Formula & Space group & Case & Functional & Remark & Result & experiment \\
\hline
ZrTaCN & R3m & (11-20) surface, 6.4 Å film & PET-OMat-S (machine-learned potential) & - & surface energy 2.6 J/m2 & - \\
yttrium gallium aluminum nitride (YGaAlN$_{3}$) & Cm & - & DFT-PBE & - & volume 14 Å³/atom & - \\
FeSi-type RuSi & P213 & - & DFT-HSE06 & doubtful: the step to a band edge, which was taken from another method's bands, may not hold here & calculated band gap 0.7 eV & band gap = 0.31 eV (activated resistivity) \\
scandium aluminum nitride (ScAlN$_{2}$) & R$\bar{3}$m & (11$\bar{2}$0) surface plane, 6.1 Å thick film & DFT-PBE & - & surface energy 2.3 J/m2 & - \\
copper indium sulfide (CuInS$_{2}$) & P6$_{3}$/mmc & nickel atom occupying a copper lattice site (Ni$_\text{Cu}$), sublattice concentration 1/8 & DFT-HSE06 & - & calculated gap between filled and empty levels 0.000 eV; net spin moment of the cell 1 μB; largest spin moment on one atom 0.943 μB & - \\
Cd & I4/mmm & (100) surface, 13.4 Å film & DFT (LDA) & - & work function 4.2 eV & Cd (A3, P63/mmc): work function = 4.1 eV \\
tantalum niobium carbide (TaNb$_{3}$C$_{3}$) & R3m & titanium atom occupying a niobium lattice site (Ti$_\text{Nb}$) (site 2 of 3), ε$_{biaxial}$ = +1.5%, strain plane (0001) in the ordered-cell basis, doping level 1/12 & r²SCAN+SOC & doubtful: it includes the strain energy of another functional's geometry & substitution energy -0.2 eV & - \\
scandium indium aluminum nitride (Sc$_{3}$In$_{2}$AlN$_{6}$) & P4mm & neutral vacant indium site (Va$_\text{In}$) (site 2 of 2), 48-atom supercell & DFT-r2SCAN & - & calculated gap between filled and empty levels 0.000 eV & - \\
lithium silver fluoride (LiAgF$_{4}$) & P2$_{1}$/c & (001) surface plane, 12.1 Å thick film & HSE06@PBE & - & calculated band gap 2.7 eV & - \\
In$_{2}$GaAl$_{3}$P$_{3}$N$_{3}$ & Cm & - & HSE06@PBE & - & calculated band gap 1.6 eV & - \\
WSeTe & - & indium atom occupying a tungsten lattice site (In$_\text{W}$) in a sheet, sublattice concentration 1/12 & WC & doubtful & net spin moment of the cell 0.998 μB & - \\
TiSSe & - & bromine atom occupying a selenium lattice site (Br$_\text{Se}$) in a sheet, x_Br = 25% & DFT-r2SCAN & - & density of states within about 0.4 eV of the Fermi level 0.400 states/eV per atom & - \\